{"formula": "orthorhombic Ti₂CSi", "sg": "No. 25", "case": "(001) biaxial strain, ε∥ = +2.4%, ε⊥ = 0", "xc": "MACE-MPA-0 (machine-learned potential)", "E_strain [meV atom⁻¹]": 12.91, "⟨σ∥⟩ (tension positive) [GPa]": 6.090}
{"formula": "Mg2SSe", "sg": "P-4m2", "case": "-0.8% uniaxial strain along [001]", "xc": "SevenNet-l3i5 (machine-learned potential)", "average volume per atom [A^3/atom]": 24.9}
{"formula": "GaSbSeTe₂", "case": "2D form", "xc": "HSE06@PBE", "remark": "doubtful", "ionization energy [eV]": 5.43}
{"formula": "tetragonal Zr₂CN", "sg": "No. 123", "xc": "DFT-PBEsol", "cell parameter a [angstrom]": 3.263, "lattice parameter c [angstrom]": 4.611, "D_calc [g/cm³]": 7.050, "mean NN distance [angstrom]": 2.306, "shortest C nearest-neighbour distance [angstrom]": 2.306, "longest C bond length in the first coordination shell [angstrom]": 2.307}
{"formula": "monoclinic MoReS₃Se", "sg": "No. 6", "xc": "DFT-PBE", "DOS near EF (about ±0.4 eV) [states/eV per atom]": 0.412}
{"formula": "tetragonal HfZrSe₄", "sg": "No. 119", "case": "uniaxial [001] strain of +3%, laterally clamped", "xc": "DFT-PBEsol", "theoretical bandgap energy [eV]": 0.00}
{"formula": "cubic tungstia", "sg": "No. 204", "case": "+5.4% shear deformation between [001] and [110]", "xc": "DFT-PBE", "theoretical direct gap Eg,dir [eV]": 0.577, "expt.": "unstrained WO3 (P21/c): smallest direct gap = 3.5 eV (direct optical gap, photoelectrochemical)"}
{"formula": "SrZrO3", "sg": "P4mm", "xc": "GW (G₀W₀@PBE)", "theoretical direct gap Eg,dir [eV]": 5.315}
{"formula": "monoclinic GeSi₂N₄", "sg": "No. 11", "case": "+2% isotropic strain within the (001) plane", "xc": "PET-OMat-S (machine-learned potential)", "E_strain [meV atom⁻¹]": 10.93, "⟨σ∥⟩ (tension positive) [GPa]": 7.579}
{"formula": "cubic caesium calcium hydride", "sg": "No. 221", "case": "+1% isotropic strain within the (111) plane", "xc": "HSE06@PBE", "theoretical direct gap Eg,dir [eV]": 4.224}
{"formula": "L10 CoPt", "sg": "No. 123", "xc": "DFT-PBEsol", "cell parameter a [angstrom]": 2.657, "lattice parameter c [angstrom]": 3.658, "D_calc [g/cm³]": 16.33, "mean NN distance [angstrom]": 2.622, "expt.": "a = 2.691, c = 3.684 Å (diffraction); CoPt (phase not stated): density = 15.74 g/cm³ (annealed, partially ordered)"}
{"formula": "orthorhombic WMo₂ReS₈", "sg": "No. 25", "case": "[010] axis strained uniaxially by -1.2%", "xc": "rev-vdW-DF2", "cell parameter a [angstrom]": 3.158, "lattice constant b [angstrom]": 12.18, "lattice parameter c [angstrom]": 5.493, "D_calc [g/cm³]": 6.429, "mean NN distance [angstrom]": 2.403, "shortest W nearest-neighbour distance [angstrom]": 2.409}
{"formula": "CsCl-type NbRu", "xc": "DFT-PBE", "DOS near EF (about ±0.2 eV) [states/eV per atom]": 1.538, "mean Fermi velocity ⟨vF⟩ [10⁵ m/s]": 3.437}
{"formula": "monoclinic Sn₃Cd₃SeS₂Te₃", "sg": "No. 8", "xc": "rVV10", "average distance from the Cd site to its 6 nearest neighbors [angstrom]": 2.978}
{"formula": "trigonal Sn₂GeSi", "sg": "No. 156", "case": "+1.5% isotropic strain within the (0001) plane", "xc": "DFT-HSE06", "theoretical bandgap energy [eV]": 0.00}
{"formula": "tetragonal MgCd₂ZnSe₄", "sg": "No. 82", "case": "(001) biaxial strain, ε∥ = +2.4%, ε⊥ = 0", "xc": "DFT-PBE", "electron effective mass m* [mₑ]": 0.10}
{"formula": "tetragonal Hf₂NbTiO₈", "sg": "No. 111", "xc": "DFT-PBEsol", "remark": "doubtful: the cell may not be fully relaxed", "lattice parameter c [angstrom]": 4.962, "shortest Ti nearest-neighbour distance [angstrom]": 1.864, "longest Ti bond length in the first coordination shell [angstrom]": 1.864}
{"formula": "CdI2-type magnesium dibromide", "case": "-0.5% isotropic strain within the (0001) plane", "xc": "DFT (LDA)", "remark": "doubtful", "wavenumber of the lowest-lying optical phonon at the Brillouin zone centre (negative if imaginary) [cm⁻¹]": 101.9}
{"formula": "rhombohedral Mg₆ZnO₇", "sg": "No. 166", "xc": "DFT-PBE", "remark": "doubtful: it includes the strain energy of another functional's geometry", "E_f [eV atom⁻¹]": -2.48}
{"formula": "rhombohedral Sb₃Ga₂P₃As₂", "sg": "No. 160", "xc": "DFT-PBEsol", "DOS near EF (about ±0.2 eV) [states/eV per atom]": 0.240}
{"formula": "tetragonal Na₂NiCoAs₂", "sg": "No. 115", "xc": "DFT-PBE", "DOS near EF (about ±0.2 eV) [states/eV per atom]": 0.665, "spin polarisation in the vicinity of the Fermi level [%]": -1.03, "largest atomic spin magnetic moment [Bohr magnetons]": 1.118}
{"formula": "ScGe2NbO6", "sg": "Amm2", "xc": "DFT-PBE", "bulk modulus K [GPa]": 79}
{"formula": "In5GaSe5S", "sg": "P3m1", "xc": "r²SCAN+D3(BJ)", "theoretical bandgap energy [eV]": 0.65}
{"formula": "trigonal TiSiC₂", "sg": "No. 156", "case": "ordered P3m1 structure with 12% unlike-atom pairs", "xc": "PET-OMat-S (machine-learned potential)", "E_f [eV atom⁻¹]": -0.17}
{"formula": "trigonal CdHgZn₂Se₄", "sg": "No. 156", "xc": "PET-OMAD-S (machine-learned potential)", "Voigt–Reuss–Hill shear modulus [GPa]": 19.18, "modulus of elasticity (Hill average) [GPa]": 51.55, "second-order elastic constant C11 [GPa]": 77.56, "second-order elastic constant C12 [GPa]": 42.48, "second-order elastic constant C13 [GPa]": 38.76, "second-order elastic constant C33 [GPa]": 103.2}
{"formula": "Zn3Cd3Sb4", "sg": "P-42m", "case": "at 6 GPa", "xc": "SCAN", "DOS near EF (about ±0.2 eV) [states/eV per atom]": 0.216}
{"formula": "cubic silver sesquioxide", "sg": "No. 224", "xc": "PET-OMat-S (machine-learned potential)", "average volume per atom [A^3/atom]": 13.1, "expt.": "Ag2O3 (Fdd2): volume = 12.36 Å³/atom (diffraction)"}
{"formula": "Dion–Jacobson layered perovskite CsLaNb₂O₇", "case": "[100] axis strained uniaxially by -1%", "xc": "HSE06@PBE", "theoretical direct gap Eg,dir [eV]": 3.755}
{"formula": "trigonal Ga₅AlN₆", "sg": "No. 156", "xc": "HSE06@PBE", "theoretical direct gap Eg,dir [eV]": 3.208}
{"formula": "rhombohedral In₃AlO₆", "sg": "No. 146", "case": "(0001) biaxial strain, ε∥ = +1.6%, ε⊥ = 0", "xc": "DFT-PBE", "electron effective mass m* [mₑ]": 0.18}
{"formula": "Hf3Ni4", "sg": "R-3", "case": "on the lattice of Ti3Ni4", "xc": "DFT-PBE", "mean NN distance [angstrom]": 2.458, "average distance from the Hf site to its 10 nearest neighbors [angstrom]": 2.622}
{"formula": "trigonal Ge₂Sc₂Te₅", "sg": "No. 164", "xc": "DFT (LDA)", "average volume per atom [A^3/atom]": 26.6}